crystal  space group  system  expt.  method  remark  result
Ta4InSe4S4  F-43m, No. 216  -  -  PBEsol  without LO-TO splitting  highest Γ-point phonon frequency 396 cm⁻¹
Pt3SSe3Te2  Cm, No. 8  bismuth replacing tellurium (site 2 of 2), 1 out of 12  -  HSE06+D3(BJ)  -  N(E) within ~0.4 eV of EF 0.142 states/eV per atom
Ca2Ni  Cmcm, No. 63  (100) slab, thickness t = 8.3 Å  -  r2SCAN+rVV10  -  work function φ 2.82 eV
1T-HfSe2  P-3m1  Te substituting for Hf, 1 in 9  undoped HfSe2 (P-3m1): band gap 1.1 eV  sX-LDA  -  theoretical largest energy gap near the Fermi level 0.995 eV; theoretical ε(lowest unoccupied) − ε(highest occupied) 0.995 eV
TaCu  -  (101) film, about 10 Å thick ({221} on the underlying cubic axes)  -  PBEsol  -  N(E) within ~0.2 eV of EF 0.789 states/eV per atom
Ba2LaRuO6  P-1, No. 2  -  ordered moment 1.96 μB (powder, for Ru, neutron diffraction)  HSE06  not the ground state  theoretical largest energy gap near the Fermi level 2.230 eV; theoretical ε(lowest unoccupied) − ε(highest occupied) 2.230 eV; maximum site-projected spin moment 1.903 Bohr magnetons
Ni2Cu3  C2/m, No. 12  -  -  r²SCAN  -  N(E) within ~0.4 eV of EF 0.779 states/eV per atom; degree of spin polarisation around EF -50.86 %; maximum site-projected spin moment 0.477 Bohr magnetons
ordered Mg0.2Zn0.8Zr  P4/mmm, No. 123  (101) slab, thickness t = 13.0 Å  -  AM05  -  N(E) within ~0.2 eV of EF 0.826 states/eV per atom
Ga6As4PSb  P1, No. 1  -  -  PBEsol  -  formation energy referenced to the Cm phases of Ga6P5Sb and Ga6As5Sb 7.644 meV atom⁻¹
ordered In1.5Al0.5NP  Pmm2, No. 25  neutral indium vacancy (site 2 of 2), 32 atoms per supercell  -  r²SCAN  -  N(E) within ~0.4 eV of EF 0.307 states/eV per atom
Zr6AlGa2N3  C2/m, No. 12  -  -  WC  -  N(E) within ~0.4 eV of EF 0.370 states/eV per atom
UWC2  Pnma, No. 62  (001) slab, thickness t = 5.5 Å  -  MACE-MPA-0 (machine-learned potential)  -  specific surface energy 2.86 J/m^2